crystal; space group; system; method; remark; electron work function [eV]; experiment
Ti; -; thin film exposing the (0001) face, ≈9 Å thick, Ti → Ag substitution at the outermost Ti sites; r2SCAN; -; 3.79; -
BaPb; Cmcm; (100) slab, 7.9-Å-thick slab; PBE; -; 2.97; -
S4Ta2Zn; P-3m1; 2D slab, 2-layer; PBE; doubtful; 5.28; -
NbSeTe; P6_3mc; 2D slab, 3-layer; PBE+D3(BJ); doubtful; 5.01; -
Mo2SiGe; P21; (100) surface, 4.9 Å film; PBE; -; 4.19; -
ScBC; -; (11-20) film, about 7 Å thick, with Hf for the outermost Sc; optB88-vdW; -; 4.22; -
MoSeTe; P21/m; sheet, 2 layers; r2SCAN+D3(BJ); -; 4.78; -
HfS2Te; P2_1/m; 2D slab, 1L; PBE+D3(BJ); -; 4.58; -
rutile CrO2; P4_2/mnm; (100) slab, 11.0-Å-thick slab; PBE; -; 5.90; -
rock-salt NTi; -; (001) slab, 12.6-Å-thick slab; PBE; -; 2.87; NTi (Fm-3m): work function = 4.5 eV (approximate value)
ThTl3; Pm-3m; (111) slab, 8.2-Å-thick slab; PBEsol; -; 3.84; -
Ba2Pt3Sb3Sr; R32; (10-10) slab, 9.1-Å-thick slab; r2SCAN; -; 3.41; -
MoN2Ti; P-3m1; (10-10) slab, 9.9-Å-thick slab; PBE; -; 4.17; -
Ni2Cu3; C2/m; (001) surface, 4.0 Å film; r2SCAN+rVV10; -; 4.65; -
orthorhombic PtSi; -; (010) slab, 7.3-Å-thick slab; PBE; -; 4.87; PtSi (Pnma): work function = 5.4 eV (300 K)
CN2Zr3; P-3m1; (10-10) slab, 11.3-Å-thick slab; PBEsol; -; 3.56; -
AlRu; -; thin film exposing the (110) face, ~11 Å thick; r2SCAN; -; 4.76; -
NbS5SeW2; Cm; 2D slab, 2-layer; MS2; doubtful; 5.77; -
Au2Ti; I4/mmm; (110) slab, 12.1-Å-thick slab; PBEsol; -; 4.75; -
TiGeSi; P2/c; (001) surface, 9.1 Å film; LDA; -; 4.78; -
rock-salt NbC; Fm-3m; (001) surface, 4.5 Å film; RPBE; -; 3.22; NbC (Fm-3m): work function = 4.1 eV
hexagonal BiNa3; P6_3/mmc; (0001) slab, 14.4-Å-thick slab; LDA; -; 2.99; -
HfN3Ti2; P-3m1; (10-10) slab, 10.7-Å-thick slab; PBE; -; 4.04; -
GaGe2Te2Tl; R3m; 2D slab, 2-layer; r2SCAN+rVV10; doubtful; 5.25; -
AlSb; -; thin film exposing the (100) face, ~14 Å thick; LDA; -; 4.34; -
C3NbTa2; P-3m1; (10-10) slab, 5.5-Å-thick slab; optB88-vdW; -; 4.16; -
AlCu3; Pmmn; (100) slab, 4.2-Å-thick slab; LDA; -; 4.72; -
Bi2GaIn; P-4m2; (001) slab, 19.1-Å-thick slab; PBE+D3(BJ); -; 4.29; -
NbSSe; R3m; 2D slab, 1L; vdW-DF; doubtful; 5.82; -
N2NbTa; Imm2; (100) slab, 10.1-Å-thick slab; LDA; -; 4.75; -
cubic CTi; -; (001) slab, 8.6-Å-thick slab; r2SCAN; -; 4.43; work function = 3.8 eV ((001) face, experiment quoted from Oshima et al.)
NiSi; -; (001) film, about 11 Å thick, with Pt for the outermost Ni; LDA; -; 4.82; -